Comparing methods with experiment: lattice constant a

Co2MnGe (Fm-3m): calculated: DFT (LDA) 5.595 Å; DFT-PBE 5.732 Å; DFT (r2SCAN) 5.685 Å | measured: 5.76 Å (polycrystal, 295 K, X-ray diffraction); 5.743 Å (L2_1 full Heusler)
simple cubic Po: calculated: DFT (r2SCAN) 3.337 Å | measured: 3.366 Å (α, cP1, 298 K); 3.359 Å (α simple cubic)
Ba2Mn2Sb2O (P63/mmc): calculated: DFT-PBE 4.743 Å; DFT-PBEsol 4.645 Å | measured: 4.703 Å (295 K, powder X-ray diffraction); 4.71 Å (diffraction)
Sc3PbB (Pm-3m): calculated: DFT-PBE 4.684 Å; DFT (r2SCAN) 4.671 Å; DFT-PBEsol 4.63 Å | measured: 4.622 Å (antiperovskite)